{"compound": "calcium copper gold oxide Ca2CuAuO4", "space_group": "#123", "method": "HSE", "density of states within about 0.2 eV of the Fermi level [states/eV per atom]": 0.088, "shear modulus (Hill average) [GPa]": 45.60, "Young's modulus (Hill average) [GPa]": 120.5, "elastic constant C11 [GPa]": 253.0, "elastic constant C12 [GPa]": 41.68, "elastic constant C13 [GPa]": 56.10}
{"compound": "Rb2TiCl4Br2", "space_group": "#139", "method": "AM05", "calculated smallest direct gap [eV]": 1.748}
{"compound": "TeAsBr", "space_group": "#156", "method": "r²SCAN+D3(BJ)", "lowest optical phonon at the zone centre (negative if imaginary) [cm⁻¹]": 73.55, "mean lattice thermal conductivity at 300 K [W/(m K)]": 3.064, "lattice thermal conductivity across the c axis at 300 K [W/(m K)]": 4.118, "lattice thermal conductivity along the c axis at 300 K [W/(m K)]": 0.955, "mean lattice thermal conductivity at 300 K with a single isotope of each element [W/(m K)]": 3.085}
{"compound": "RbICl2", "space_group": "P63/mmc", "method": "SCAN+rVV10", "hole mass (harmonic mean over directions) [m_e]": 2.334}
{"compound": "In2BiSbS6", "space_group": "#31", "method": "r²SCAN+D3(BJ)-ATM", "remark": "doubtful", "hole mass (harmonic mean over directions) [m_e]": 1.401}
{"compound": "Al4GaSb4As", "space_group": "Imm2", "method": "HSE", "remark": "doubtful: it includes the strain energy of another functional's geometry", "energy of formation [eV per atom]": -0.33}
{"compound": "La2Ag2SbP", "space_group": "#187", "method": "GGA-PBEsol", "bulk modulus [GPa]": 80}
{"compound": "cadmium sulfide", "space_group": "#152", "lab value": "CdS (F-43m): highest zone-centre phonon 246 cm⁻¹ (film, 4.1 nm, 100 K, in situ resonant Raman)", "method": "GGA-PBEsol", "remark": "without LO-TO splitting", "top optical phonon [cm⁻¹]": 295}
{"compound": "Ga3AlAsSb3", "space_group": "#156", "system": "-1% uniaxial strain along [11-20]", "method": "r²SCAN+SOC", "calculated band gap [eV]": 0.00}
{"compound": "scheelite-type zirconium germanate", "system": "+1.6% biaxial strain in the (100) plane", "method": "HSE", "calculated smallest direct gap [eV]": 5.921, "energy relative to the unstrained cell [meV/atom]": 6.160, "mean in-plane stress, positive in tension [GPa]": 5.767}
{"compound": "Sr3AsBr3", "space_group": "#221", "method": "HISS", "calculated band gap [eV]": 2.55}
{"compound": "AgNi7", "space_group": "P4/mmm", "method": "GGA-PBEsol", "elastic constant C13 [GPa]": 170.7, "elastic constant C33 [GPa]": 258.8, "elastic constant C44 [GPa]": 117.0, "largest spin moment on one atom [μB]": 0.663, "Poisson's ratio (Hill average)": 0.315, "longitudinal speed of sound in a polycrystal [km/s]": 5.780}
{"compound": "SnPb2SiO8", "space_group": "#12", "method": "HSE", "calculated smallest direct gap [eV]": 1.333}
{"compound": "KNaHOCl", "space_group": "#6", "method": "GGA-PBEsol", "highest zone-centre vibration of the computed cell [cm⁻¹]": 3647, "energy of mixing from K2HOCl and Na2HOCl in the P21/m structure [meV/atom]": 8.084}
{"compound": "MgSnAs2", "space_group": "Pna21", "system": "on the lattice of MgGeAs2", "method": "r²SCAN", "remark": "without LO-TO splitting", "top optical phonon [cm⁻¹]": 345}
{"compound": "cadmium orthosilicate", "space_group": "#12", "method": "r²SCAN", "lowest optical phonon at the zone centre (negative if imaginary) [cm⁻¹]": 77.72, "mean electronic relative permittivity": 4.577, "long-wavelength refractive index (mean over directions)": 2.139}
{"compound": "ScRhIn5", "space_group": "P4/mmm", "method": "r²SCAN+D3(BJ)-ATM", "density of states within about 0.2 eV of the Fermi level [states/eV per atom]": 0.291}
{"compound": "LuLiSTe", "space_group": "#166", "method": "r²SCAN", "energy of formation [eV per atom]": -1.71}
{"compound": "PdAl", "space_group": "P213", "system": "-1% biaxial strain in the (001) plane", "method": "r²SCAN", "density of states within about 0.2 eV of the Fermi level [states/eV per atom]": 0.252, "energy relative to the unstrained cell [meV/atom]": 2.573, "mean in-plane stress, positive in tension [GPa]": -2.977}
{"compound": "Mg2Cd2Hg2TeS5", "space_group": "C2", "method": "GGA-PBEsol", "longitudinal speed of sound in a polycrystal [km/s]": 3.811, "transverse speed of sound in a polycrystal [km/s]": 1.739, "elastic Debye temperature [K]": 197.9}
{"compound": "intermetallic InCu2Sn4", "space_group": "#166", "system": "+1% biaxial strain in the (11-20) plane", "method": "GGA-PBEsol", "volume [Å³ per atom]": 22.7}
{"compound": "strontium rhodium silicide SrRhSi", "space_group": "#129", "method": "BEEF-vdW", "volume [Å³ per atom]": 24.8}
{"compound": "Ta2FeMo2Ni", "space_group": "C2/m", "method": "r²SCAN", "density of states within about 0.4 eV of the Fermi level [states/eV per atom]": 0.948, "highest zone-centre vibration of the computed cell [cm⁻¹]": 336.4, "energy of mixing from Ta2Fe3Ni and Ta2Mo3Ni in the R-3m structure [meV/atom]": 62.12}
{"compound": "VSb2", "space_group": "I4/mcm", "system": "on the lattice of FeSb2", "method": "GGA-PBEsol", "calculated band gap [eV]": 0.00}
{"compound": "intermetallic PtAu2Zn", "space_group": "#119", "method": "GGA-PBEsol", "lowest optical phonon at the zone centre (negative if imaginary) [cm⁻¹]": 85.45}
{"compound": "monoclinic CaSi2O5", "lab value": "volume 10.00 Å³/atom (diffraction)", "method": "rigid-ion Morse (force field)", "volume [Å³ per atom]": 10.5}
{"compound": "AuSbO4", "space_group": "#15", "method": "GGA-PBEsol", "remark": "doubtful: two programs disagree under PBEsol", "mean linear thermal expansion coefficient at 300 K [10⁻⁶/K]": 6.338}
{"compound": "barium calcium telluride BaCa3Te4", "space_group": "#123", "method": "LDA", "remark": "without LO-TO splitting", "top optical phonon [cm⁻¹]": 208}
{"compound": "rubidium radium fluoride RbRaF6", "space_group": "#200", "system": "+2% uniaxial strain along [001]", "method": "vdW-DF-cx", "density of states within about 0.2 eV of the Fermi level [states/eV per atom]": 1.412, "energy relative to the unstrained cell [meV/atom]": 0.607, "uniaxial stress, positive in tension [GPa]": 0.625}
{"compound": "Ga5N4Sb", "space_group": "Cm", "method": "r²SCAN", "lowest optical phonon at the zone centre (negative if imaginary) [cm⁻¹]": 57.33}
{"compound": "wurtzite MgSe", "space_group": "P63mc", "method": "GGA-PBEsol", "volume [Å³ per atom]": 26.1}
{"compound": "intermetallic HfNb2", "space_group": "#187", "method": "rev-vdW-DF2", "density of states within about 0.2 eV of the Fermi level [states/eV per atom]": 1.201, "mean Fermi velocity [10⁵ m/s]": 3.265, "elastic constant C11 [GPa]": 208.0, "elastic constant C12 [GPa]": 125.5, "elastic constant C13 [GPa]": 87.01, "elastic constant C33 [GPa]": 283.7}